Simulation summary

With HSE06@PBE, we obtain for beta-tridymite SiO2 [P63/mmc] a computed E$_g$ of 7.13 eV. When SiO2 (phase not stated) is measured, the band gap is 9.0 eV (indirect).
Calculations on trigonal ordered Ga$_{0.25}$Al$_{0.75}$N [No. 156] (+3% isotropic strain within the (0001) plane) with PBE0@PBE yield a computed E$_g$ of 4.90 eV. In the lab, Ga0.25Al0.75N (alloy, P63mc) shows a band gap of 5.2 eV (film, doped, 295 K, photoluminescence).
With PBEsol, we obtain for trigonal AlGa$_5$Sb$_6$ [No. 156] (remark: doubtful: the gap is so narrow that the bands may be crossed or inverted) a computed E$_g$ of 0.12 eV.
Calculations on tetragonal copper monoxide [No. 129] with r2SCAN yield a computed E$_g$ of 0.00 eV.
With PBEsol0, we obtain for trigonal Si$_3$H [No. 164] (+2% (0001) biaxial strain, out-of-plane dimension fixed) a computed E$_g$ of 2.21 eV.
With LAK, we obtain for ScPb2TaO6 [Pmm2] (-1% biaxial strain in the (001) plane) a computed E$_g$ of 3.20 eV.
Calculations on orthorhombic Ti$_2$HfBaO$_7$ [No. 74] (16 GPa) with LDA yield a computed E$_g$ of 2.55 eV.
Calculations on orthorhombic ordered InP$_{0.25}$As$_{0.75}$ [No. 25] (+1.2% isotropic strain within the (001) plane) with LAK yield a computed E$_g$ of 0.42 eV.
Calculations on SnSi3C2Ge2 [Cm] (-1% uniaxial strain along [100]) with GFN1-xTB (tight binding) yield a computed E$_g$ of 0.00 eV.
Calculations on orthorhombic Y$_2$Se$_2$HI [No. 25] with LDA (remark: doubtful: the gap is so narrow that the bands may be crossed or inverted) yield a computed E$_g$ of 0.04 eV.
With LDA, we obtain for orthorhombic ordered Si$_{0.5}$Ge$_{0.5}$ [No. 51] (+1% isotropic strain within the (010) plane) a computed E$_g$ of 0.29 eV. Measurements on Si0.5Ge0.5 (alloy, amorphous) find an optical gap of 1.43 eV (film, hydrogenated a-Si,Ge:H, about 50 at.% Ge, magnetron sputtered, Tauc plot).
With PBE+D3(BJ), we obtain for AlB7N8 [Imm2] (at 6 GPa) a computed E$_g$ of 2.22 eV.
Calculations on brookite titanium(IV) oxide [No. 61] with RPBE yield a computed E$_g$ of 2.36 eV. In experiments on it, the band gap is 3.0 eV (brookite).
Calculations on tetragonal WSnO$_5$ [No. 107] with PBE yield a computed E$_g$ of 2.10 eV.
With GW (G0W0 from PBE), we obtain for 1T-hafnium(IV) selenide [No. 164] a computed E$_g$ of 1.03 eV. As measured, it has a band gap of 1.1 eV.
Calculations on LaSn2NbO6 [P4/mmm] (on the lattice of LaPb2NbO6) with PBE yield a computed E$_g$ of 0.00 eV.
With GW (G0W0 from PBE), we obtain for galena (lead sulphide) [No. 225] (2 GPa) a computed E$_g$ of 0.61 eV. As measured, PbS (galena, Fm-3m) at ambient pressure has a band gap of 0.4 eV.
Calculations on orthorhombic plumbous oxide [No. 31] (-0.75% isotropic strain within the (010) plane) with HSE06@PBE yield a computed E$_g$ of 2.57 eV. When unstrained PbO (phase not stated) is measured, the band gap is 2.76 eV.
With WC, we obtain for cubic InAgRb$_2$Br$_6$ [No. 225] a computed E$_g$ of 0.00 eV.
Calculations on BaFe2P2O8 [P-1] (+1.6% uniaxial strain along [010]) with PBE (remark: doubtful: the gap is so narrow that the bands may be crossed or inverted) yield a computed E$_g$ of 0.05 eV. In the lab, unstrained BaFe2P2O8 (R-3) shows an optical gap of 1.5 eV (optical spectroscopy).
Calculations on a sheet of Bi2Se3 with r2SCAN yield a computed E$_g$ of 1.18 eV.
Calculations on orthorhombic tungsten(VI) sulfide [No. 74] (+1% isotropic strain within the (010) plane) with optB88-vdW yield a computed E$_g$ of 0.00 eV.
With MS2, we obtain for trigonal SnCdCu$_2$O$_4$ [No. 164] a computed E$_g$ of 0.00 eV.
With PBEsol, we obtain for tetragonal PbCdAs$_2$ [No. 115] a computed E$_g$ of 0.00 eV.